the hexagonal Ca5Pb3 (10-11) surface [P63/mcm, #193] (7.8 Å film) was studied in r2SCAN, where its mean nearest-neighbour distance equals 3.196 Å, its z_max − z_min of the slab's atomic positions equals 7.503 Å and its shortest interatomic distance d_min equals 3.038 Å.

Within LDA, the tetragonal Al2BAs3 (100) surface [I-4m2, #119] (5.6 Å film) (remark: doubtful: it includes the strain energy of another functional's geometry) is found to have a specific surface energy of 0.97 J m-2.

Within LDA, an iodine dopant on a sulfur site (IS) (site 2 of 3) in orthorhombic lithium orthothiophosphate [Pmn21, #31] (1 in 16) is found to have a cell spin magnetic moment of 0.998 μB and a maximum spin magnetic moment on a single atom of 0.227 μB.

orthorhombic Mn4GaGe [Cmcm, #63] was studied in r2SCAN, where its magnetic moment equals 2.38 Bohr magnetons per atom.

Within rev-vdW-DF2, the (0001) surface of Mg2RuIn [P63/mmc] (16.7 Å film) is found to have a work function Φ of 3.46 eV.

Within vdW-DF2, the trigonal BaCa2P2 (10-11) surface [P-3m1, #164] (10.8 Å film) (remark: doubtful: it includes the strain energy of another functional's geometry) is found to have a specific surface energy of 0.50 J m-2.

Within r2SCAN, a vanadium dopant on a molybdenum site in β-molybdenum diboride [R-3m, #166] (1 in 8) is found to have a ΔE_sub of -0.68 eV.

Within HSE06, the hexagonal GdAgSi (10-10) surface [P-62m, #189] (18.1 Å film) (remark: doubtful: it includes the strain energy of another functional's geometry) is found to have a specific surface energy of 1.47 J m-2.

the tetragonal B5N4P (100) surface [I-4, #82] (9.0 Å film) was studied in PET-OMAD-S (machine-learned potential), where its specific surface energy equals 3.03 J m-2.

A 2D slab of monoclinic Mo2Se3Te [P2/m, #10] (2 layers) was studied in HSE12s, where its calculated VBM–CBM gap equals 1.45 eV. In experiments on Mo2Se3Te (alloy, P63/mmc), the optical gap is 1.42 eV (1 layer, photoluminescence peak).

A neutral barium self-interstitial (Ba_i) in monoclinic Ba2SrCaSe4 [P2/m, #10] (32-atom cell) was studied in mBEEF (remark: doubtful: the moment doesn't fit the electron count, so bands are partly filled on this k-mesh), where its cell spin magnetic moment equals 1.419 μB and its maximum spin magnetic moment on a single atom equals 0.075 μB.

Within AM05, a platinum dopant on a palladium site (PtPd) (9-fold site) in orthorhombic Pd3Te2 [Cmcm, #63] (16.7% Pt) is found to have an average DOS within approximately ±0.4 eV of the Fermi level of 0.529 states/eV per atom.

A neutral copper vacancy (VCu) in tetragonal MgRhCu2 [P4/mmm, #123] (32-atom cell, from the pure elements) was studied in r2SCAN+SOC (remark: doubtful: it includes the strain energy of another functional's geometry), where its formation energy E_f equals 1.34 eV.

Within HSE06, tetragonal SrRhPdP2 [I-4m2, #119] is found to have a calculated VBM–CBM gap of 0.00 eV.

A neutral zirconium-on-copper antisite (ZrCu) in tetragonal MgZr4Cu [P4/mmm, #123] (24-atom cell) was studied in LDA, where its average DOS within approximately ±0.4 eV of the Fermi level equals 1.049 states/eV per atom.

The (110) surface of Ag3Cu7 [Pmmm] (6.1 Å film) was studied in WC (remark: doubtful: it includes the strain energy of another functional's geometry), where its specific surface energy equals 1.57 J m-2.

Within PBEsol, RhSn4 [P4/nbm] is found to have a bulk elastic modulus of 75 GPa.

Within HSE06+D3(BJ), Hf4S5Se2Te [Cm] (remark: doubtful: the average over energy may be far from the value at the Fermi level itself, and can even change the other way) is found to have an average DOS within approximately ±0.4 eV of the Fermi level of 0.053 states/eV per atom.

triclinic Al3PAsSb [P1, #1] was studied in DD-PBE0, where its calculated maximum bandgap in the neighbourhood of the Fermi energy equals 1.170 eV and its calculated energy separation between the highest filled and lowest empty states equals 1.170 eV.

Within HSE06, the (100) surface of FePd3 [I4/mmm] (7.7 Å film) is found to have an average DOS within approximately ±0.2 eV of the Fermi level of 0.301 states/eV per atom, a spin polarization near the Fermi level of -25.16 % and a maximum spin magnetic moment on a single atom of 3.709 μB.

A 2D slab of monoclinic HfTeSe4 [C2/m, #12] (1 layer) was studied in HSE03+SOC, where its calculated Eg^dir equals 1.243 eV and its direction-averaged hole mass mh (harmonic mean) equals 0.264 m_0.

Within MGGAC, a bismuth dopant on a tellurium site (BiTe) in orthorhombic CsTe [Pbam, #55] (1 in 16) is found to have a cell spin magnetic moment of 1.011 μB and a maximum spin magnetic moment on a single atom of 0.344 μB.

Within TM, a neutral Ti vacancy in ZrTiNb2N4 [P3m1] (32-atom cell) is found to have an average DOS within approximately ±0.4 eV of the Fermi level of 0.337 states/eV per atom.

The (110) surface of Zr2AuAg [P4mm] (9.8 Å film) was studied in r2SCAN, where its work function Φ equals 4.18 eV.

monoclinic CsRbH2BrCl3 [C2, #5] was studied in SCAN+rVV10, where its me* equals 0.42 m_0.

Within HSE06, the hexagonal Mg2PtSn (0001) surface [P63/mmc, #194] (12.6 Å film) (remark: doubtful) is found to have an average DOS within approximately ±0.2 eV of the Fermi level of 0.266 states/eV per atom.

Within r2SCAN, a cesium dopant on a rubidium site (CsRb) in cubic Rb2LiAlH6 [Fm-3m, #225] (1 in 8) is found to have an a of 8.134 Å, an average distance from the dopant site to its 12 nearest neighbors of 2.959 Å and a lattice volume change on a per-atom basis of 2.472 %.

Within r2SCAN+rVV10, a neutral V-on-Hf antisite (next to 1 C and 5 N) in Hf3VCN3 [Amm2] (32-atom cell) is found to have an average DOS within approximately ±0.4 eV of the Fermi level of 0.276 states/eV per atom, a spin polarization near the Fermi level of 21.74 %, a cell spin magnetic moment of 9.403 μB and a maximum spin magnetic moment on a single atom of 1.958 μB.

the monoclinic Ca3Au9Sn2 (010) surface [C2/m, #12] (10.4 Å film) was studied in r2SCAN, where its specific surface energy equals 0.88 J m-2.

Within PBEsol, monoclinic Sn2HgO2Cl2 [C2/m, #12] is found to have a bulk elastic modulus of 26 GPa.

The (100) surface of Mo2Rh2Pt5 [C2/m] (16.5 Å film) was studied in PBEsol, where its work function Φ equals 5.13 eV.

Within SCAN+rVV10, an iodine dopant on a sulfur site (IS) (site 2 of 6) in trigonal NbW3S6Te2 [P3m1, #156] (1 in 18) (remark: doubtful: it includes the strain energy of another functional's geometry) is found to have a ΔE_sub of 1.33 eV.